Computed values

With DFT-PBEsol, we obtain for perovskite KMgF3 in Pm-3m a unit-cell edge length a of 3.985 angstrom, a crystal density of 3.160 g cm⁻³, an average nearest-neighbor distance of 2.157 angstrom, a shortest K–neighbor distance in the first coordination shell of 2.818 angstrom and a maximum distance from K to its first-shell neighbors of 2.818 angstrom. Experimentally, KMgF3 (Pm-3m) has a = 3.973 Å (perovskite, pseudocubic one-formula cell) and a density of 3.15 g/cm³ (perovskite, single crystal, 293 K, bulk density).
With PBE+D3, we obtain for 3C-GeC a G_Hill of 152.2 GPa, a VRH-averaged elastic modulus E of 354.0 GPa, a Voigt-Reuss-Hill Poisson ratio ν_VRH of 0.163, a longitudinal sound velocity v_l (polycrystalline) of 8.091 km/s, a transverse sound velocity v_t of the polycrystalline aggregate of 5.133 km/s and a Debye temperature derived from elastic moduli of 730.7 K.
With DFT-r2SCAN, we obtain for Ti2CN in R3m a ρλ perpendicular to the c-axis of 13.12 10⁻¹⁶ Ω m² and a (ρλ)_c of 12.73 10⁻¹⁶ Ω m².
With DFT (LDA), we obtain for AgPt in P-3m1 (at the lattice parameters of AgAl) an average DOS within approximately ±0.2 eV of the Fermi level of 0.834 states/eV per atom.
Calculations on WSiC2 in P3m1 with DFT-r2SCAN yield a unit-cell edge length a of 3.102 angstrom, a unit-cell edge length c of 5.585 angstrom, a crystal density of 8.420 g cm⁻³ and an average nearest-neighbor distance of 1.933 angstrom.
Calculations on MgZnS2 in P-4m2 with DFT-PBEsol yield a G_Hill of 24.25 GPa, a VRH-averaged elastic modulus E of 65.00 GPa, a highest phonon frequency at q = 0 for the cell used in the calculation of 355.8 cm-1, a ΔE_mix vs. F-43m ZnS and F-43m MgS of 14.82 meV/atom, a Voigt-Reuss-Hill Poisson ratio ν_VRH of 0.340 and a longitudinal sound velocity v_l (polycrystalline) of 5.720 km/s.
Calculations on Ti2Fe in I4/mcm with DFT (LDA) yield an average DOS within approximately ±0.2 eV of the Fermi level of 1.085 states/eV per atom.
Calculations on B3 ZnO with DFT-PBEsol (remark: without LO-TO splitting) yield an ω_max(Γ) of 385 cm-1. As measured, ZnO (P63mc) has a highest zone-centre phonon of 551.7 cm⁻¹ (single crystal, 10 K, inelastic neutron scattering).